{"compound": "CsK2Cu3Sb2", "space_group": "R-3m", "method": "MN12-SX", "computed maximum bandgap in the neighbourhood of the Fermi energy [eV]": 1.560, "computed energy separation between the highest filled and lowest empty states [eV]": 1.560}
{"compound": "Al2Ca3O6", "space_group": "No. 139", "method": "HSE", "computed maximum bandgap in the neighbourhood of the Fermi energy [eV]": 4.210, "computed energy separation between the highest filled and lowest empty states [eV]": 4.210}
{"compound": "GeSiSn", "space_group": "No. 119", "system": "carbon substituting for germanium, 25% C substitution", "method": "HSE", "computed maximum bandgap in the neighbourhood of the Fermi energy [eV]": 0.357, "computed energy separation between the highest filled and lowest empty states [eV]": 0.357}
{"compound": "Mg2GeO4", "space_group": "Fd-3m", "system": "C substituting for O, 1 in 32", "method": "GW (G0W0@r²SCAN)", "computed maximum bandgap in the neighbourhood of the Fermi energy [eV]": 4.496, "computed energy separation between the highest filled and lowest empty states [eV]": 4.496, "experiment": "Mg2GeO4 (spinel, Fd-3m): optical gap = 5.1 eV (film, spectroscopic ellipsometry)"}
{"compound": "IMg4S4Te11Zn12", "space_group": "No. 8", "method": "HSE", "remark": "doubtful", "computed maximum bandgap in the neighbourhood of the Fermi energy [eV]": 1.160, "maximum local spin moment [Bohr magnetons]": 0.000}
{"compound": "Sr2GeS4", "space_group": "P21/m", "system": "Ca substituting for Sr (site 2 of 2), 1 in 8", "method": "HSE", "computed maximum bandgap in the neighbourhood of the Fermi energy [eV]": 3.273, "computed energy separation between the highest filled and lowest empty states [eV]": 3.273}
{"compound": "S4Se3Zn7", "space_group": "No. 160", "method": "HSE", "computed maximum bandgap in the neighbourhood of the Fermi energy [eV]": 2.599, "computed energy separation between the highest filled and lowest empty states [eV]": 2.599}
{"compound": "AlGa2In3Sb6", "space_group": "No. 25", "method": "HSE", "computed maximum bandgap in the neighbourhood of the Fermi energy [eV]": 0.628, "computed energy separation between the highest filled and lowest empty states [eV]": 0.628}
{"compound": "Ag2Br6NaSb", "space_group": "No. 146", "system": "neutral copper at an interstitial site, simulation box of 30 atoms", "method": "HSE", "computed maximum bandgap in the neighbourhood of the Fermi energy [eV]": 1.519, "computed energy separation between the highest filled and lowest empty states [eV]": 1.519, "net magnetic moment of the simulation cell (spin only) [Bohr magnetons]": 1, "maximum local spin moment [Bohr magnetons]": 0.436}
{"compound": "Fe3HNa3O23Se6", "space_group": "No. 1", "method": "HSE", "computed maximum bandgap in the neighbourhood of the Fermi energy [eV]": 1.826, "computed energy separation between the highest filled and lowest empty states [eV]": 0.395, "maximum local spin moment [Bohr magnetons]": 4.167}
{"compound": "wurtzite CdSe", "system": "palladium substituting for cadmium, 1 of 18 replaced", "method": "DD-RSH-CAM", "remark": "doubtful", "computed maximum bandgap in the neighbourhood of the Fermi energy [eV]": 1.399, "computed energy separation between the highest filled and lowest empty states [eV]": 1.399, "experiment": "undoped CdSe (hexagonal, P63mc): band gap = 1.7 eV"}
{"compound": "Cd5S2Te4Zn", "space_group": "No. 1", "method": "HSE", "computed maximum bandgap in the neighbourhood of the Fermi energy [eV]": 1.350, "computed energy separation between the highest filled and lowest empty states [eV]": 1.350}
{"compound": "Br2Cl2W", "space_group": "No. 71", "method": "B3LYP", "remark": "doubtful", "computed maximum bandgap in the neighbourhood of the Fermi energy [eV]": 1.341}
{"compound": "Hf2S3Se", "system": "Te substituting for Se in a sheet, 1 in 6", "method": "HSE03", "computed maximum bandgap in the neighbourhood of the Fermi energy [eV]": 1.338, "computed energy separation between the highest filled and lowest empty states [eV]": 1.338}
{"compound": "NaAg2BiBr6", "space_group": "R3", "method": "r²SCAN+D3(BJ)-ATM", "computed maximum bandgap in the neighbourhood of the Fermi energy [eV]": 2.681, "computed energy separation between the highest filled and lowest empty states [eV]": 2.681}
{"compound": "MgSeTe3Zn3", "space_group": "No. 8", "system": "neutral selenium on the tellurium site (next to 2 Mg and 2 Zn), simulation box of 32 atoms", "method": "HSE", "computed maximum bandgap in the neighbourhood of the Fermi energy [eV]": 1.943, "computed energy separation between the highest filled and lowest empty states [eV]": 1.943}
{"compound": "wurtz-stannite Ag2CdS4Si", "system": "lead substituting for silver, 1 of 8 replaced", "method": "rev-vdW-DF2", "computed maximum bandgap in the neighbourhood of the Fermi energy [eV]": 1.194, "computed energy separation between the highest filled and lowest empty states [eV]": 0.000, "experiment": "undoped Ag2CdS4Si (Pmn21): band gap = 2.56 eV (powder, diffuse reflectance)"}
{"compound": "O7Ta2Th", "space_group": "No. 2", "system": "neutral oxygen vacancy (site 4 of 7), simulation box of 40 atoms", "method": "r²SCAN+D3(BJ)-ATM", "remark": "doubtful: the moment doesn't fit the electron count, so bands are partly filled on this k-mesh", "computed maximum bandgap in the neighbourhood of the Fermi energy [eV]": 2.607, "computed energy separation between the highest filled and lowest empty states [eV]": 0.000}
{"compound": "Cd2SSe5Zn4", "space_group": "No. 8", "method": "GAM", "computed maximum bandgap in the neighbourhood of the Fermi energy [eV]": 1.286, "computed energy separation between the highest filled and lowest empty states [eV]": 1.286}
{"compound": "GeNaP", "space_group": "No. 160", "method": "DFT-LDA", "computed maximum bandgap in the neighbourhood of the Fermi energy [eV]": 0.483, "computed energy separation between the highest filled and lowest empty states [eV]": 0.483}
{"compound": "Cd3S4Zn", "space_group": "No. 38", "system": "neutral native zinc interstitial, simulation box of 32 atoms", "method": "HSE", "computed maximum bandgap in the neighbourhood of the Fermi energy [eV]": 1.070, "computed energy separation between the highest filled and lowest empty states [eV]": 0.990}
{"compound": "As2Cu3Fr3", "space_group": "No. 166", "system": "sulfur substituting for arsenic, 1 of 8 replaced", "method": "HSE", "computed maximum bandgap in the neighbourhood of the Fermi energy [eV]": 1.640, "computed energy separation between the highest filled and lowest empty states [eV]": 0.000}
{"compound": "MgTe", "space_group": "No. 216", "system": "gallium substituting for magnesium, 1 of 16 replaced", "method": "GW (G0W0@r²SCAN)", "computed maximum bandgap in the neighbourhood of the Fermi energy [eV]": 1.949, "computed energy separation between the highest filled and lowest empty states [eV]": 0.874, "experiment": "undoped MgTe (F-43m): band gap = 3.6 eV"}
{"compound": "CdCu2GeSSe3", "space_group": "No. 1", "system": "mercury substituting for cadmium, 1 of 5 replaced", "method": "GW (G0W0@r²SCAN)", "computed maximum bandgap in the neighbourhood of the Fermi energy [eV]": 0.333, "computed energy separation between the highest filled and lowest empty states [eV]": 0.333}